First-principles data

NiO in R-3m, +1.8% shear strain between [1-100] and [0001] by vdW-DF => largest on-site spin moment 1.319 μB [experiment: unstrained NiO (rhombohedral, R-3m): ordered moment 2 μB (for Ni, neutron diffraction)]
LiMnSnO4 in Pmc21, spins alternating (001) planes by PW91 => largest on-site spin moment 3.551 μB
Ca1 Fe10 Si2 in P4/nmm, No. 129 by PBE => largest on-site spin moment 2.430 μB
Bi2 Fe1 O6 Sc1 in R3, No. 146, +2% biaxial strain in the (0001) plane, other dimensions held by HSE06 => largest on-site spin moment 4.202 μB
Fe4 O9 Ti2 in Cc, No. 9 by PBE+U => largest on-site spin moment 4.270 μB
Hf2 Nb1 O8 Ti1 in Pmmm, No. 47, +2.4% biaxial strain in the (100) plane, other dimensions held by PBEsol => largest on-site spin moment 0.292 μB, ⟨σ∥⟩ (tension positive) 10.54 GPa
O6 Pt1 V2 in Cmmm, No. 65 by PBE+U => largest on-site spin moment 0.000 μB
Sr2MnGe2O7 in P-421m by PBE+U => largest on-site spin moment 4.580 μB [experiment: ordered moment 3.99 μB (for Mn, 2.5 K, neutron powder diffraction)]
F4 Fe1 Mg1 in Cmmm, No. 65, -2.25% uniaxial strain along [001], other dimensions held by PBEsol => largest on-site spin moment 3.576 μB, E(ε) − E(0) 3.513 meV/atom, uniaxial normal stress (compression negative) -3.440 GPa
Eu2 In2 O2 S3 in C2/m, No. 12 by PBE+U => largest on-site spin moment 6.710 μB
Bi8 Fe3 Ni1 O16 in C2, No. 5 by r2SCAN => largest on-site spin moment 3.670 μB
Cr2 La1 O6 Y1 in R3, No. 146, +2% uniaxial strain along [0001] by PBE => largest on-site spin moment 2.630 μB, E(ε) − E(0) 0.307 meV/atom, uniaxial normal stress (compression negative) 1.123 GPa
spinel CuCo2O4, +1.6% biaxial strain in the (001) plane by PBE => largest on-site spin moment 0.270 μB, E(ε) − E(0) 2.270 meV/atom, ⟨σ∥⟩ (tension positive) 2.635 GPa
Ag1 Cr1 O2 in R-3m, No. 166, on the lattice of NaCrO2 by PBEsol => largest on-site spin moment 2.817 μB
Li2MnV3O8 in P63mc, +1.5% shear strain between [1-100] and [0001] by PBE => largest on-site spin moment 3.626 μB, E(ε) − E(0) 0.155 meV/atom, shear stress component 0.248 GPa
Ca2 Cr2 O5 in Pbam, No. 55, +2% biaxial strain in the (001) plane by HSE06 (remark: not the ground state) => largest on-site spin moment 2.836 μB
spinel CoRh2O4 by PW91 => largest on-site spin moment 2.440 μB [experiment: ordered moment 3.11 μB (for Co, at 4 K, by neutron diffraction, on a powder)]
SrCuMnF6 in P-31c by PBE+U => largest on-site spin moment 4.640 μB
F1 O1 V1 in P21, No. 4 by r2SCAN => largest on-site spin moment 1.960 μB
Ba3FeO4F in I4/mcm by r2SCAN => largest on-site spin moment 3.910 μB
Ba3 Fe1 O6 Y1 in R-3c, No. 167 by r2SCAN => largest on-site spin moment 4.060 μB
Mn1 O1 in I-4m2, No. 119 by PBE => largest on-site spin moment 4.115 μB [experiment: Mn1 O1 (Fm-3m): ordered moment 4.79 μB (for Mn)]
Cr3 Mn1 Si4 in R3, No. 146, -0.8% biaxial strain in the (0001) plane by PBE (remark: doubtful) => largest on-site spin moment 0.885 μB
Cr1 F12 Hf1 Zr2 in R-3m, No. 166, +2.4% biaxial strain in the (0001) plane by PBEsol => largest on-site spin moment 3.990 μB, E(ε) − E(0) 4.928 meV/atom, ⟨σ∥⟩ (tension positive) 0.781 GPa
K3MnCo2F9 in P63/mmc by r2SCAN => largest on-site spin moment 4.630 μB
Cu1 Mo1 P2 S6 in C2, No. 5 by LDA => largest on-site spin moment 2.153 μB
spinel ZnCo2O4 by r2SCAN => largest on-site spin moment 0.000 μB
Mn1 Ni1 O4 Zn1 in P4322, No. 95 by PBE+U => largest on-site spin moment 3.140 μB
B3 Eu4 N6 Na1 in Im-3m, No. 229 by PBE+U => largest on-site spin moment 6.730 μB
Br5 Co1 Cs3 in I4/mcm, No. 140, spins ferromagnetic by PBE => largest on-site spin moment 2.351 μB
Cr4 Mn1 O8 Zn1 in I-4m2, No. 119 by r2SCAN => largest on-site spin moment 4.440 μB
Cd1 Ce2 Pb1 Pt2 in Cm, No. 8, +4.5% biaxial strain in the (001) plane by PBE => largest on-site spin moment 0.702 μB, ⟨σ∥⟩ (tension positive) 3.913 GPa